Crystal	Space group	Case	experiment	Method	Remark	Result
fcc Cu	-	-	volume 11.81 Å³/atom (diffraction)	r²SCAN	-	volume 11.6 Å³ per atom
AuSb2	Pa-3	P substituting for Sb, 1 in 16	-	r²SCAN	-	mean density of states in a window of roughly ±0.4 eV centred on EF 0.391 states/eV per atom
WSiC2	P3m1	Cr-for-W substitution (site 1 of 2), 1/8 substitution	-	SevenNet-l3i5 (machine-learned potential)	-	energy of substitution 0.42 eV
(110)-oriented zincblende Si0.5Ge0.5 surface	-	H-terminated 5.9 Å slab	-	PBEsol	-	IP 4.69 eV
(110)-oriented LiSc2Pt surface	Fm-3m	9.2 Å slab	-	PET-OMAD-S (machine-learned potential)	-	surface formation energy 1.27 J/m²
FeGeNi4O8	F-43m	-	-	PBE	not the ground state	spin polarisation near the Fermi level 32.31 %
GeSiO4	Pmn21	(100) surface, 4.2 Å film	-	LDA	doubtful: it includes the strain energy of another functional's geometry	surface formation energy 2.73 J/m²
WCrGe2Si2	Amm2	-	-	PBE	-	lattice constant a 4.569 Å; cell parameter along the b axis 4.573 Å; cell length c 7.959 Å
(100)-oriented CaCO surface	I4mm	7.2 Å slab	-	PBE+D3	-	calculated electronic band gap 0.00 eV
(11-20)-oriented ordered Ta0.5Nb0.5C surface	P-6m2	4.5 Å slab	-	RPBE	doubtful: it includes the strain energy of another functional's geometry	surface formation energy 2.51 J/m²
Mo2SSeTe2	P3m1	neutral Mo antisite on the Te site (site 1 of 2), 24-atom simulation cell	-	rev-vdW-DF2	-	average nearest-neighbor outward relaxation at the defect site -0.080 Å; maximum atomic displacement in the host lattice 0.099 Å
(010)-oriented ordered Si0.5Sn0.5 surface	Cm	H-terminated 8.4 Å slab	-	PBEsol	-	electron affinity (EA) 3.63 eV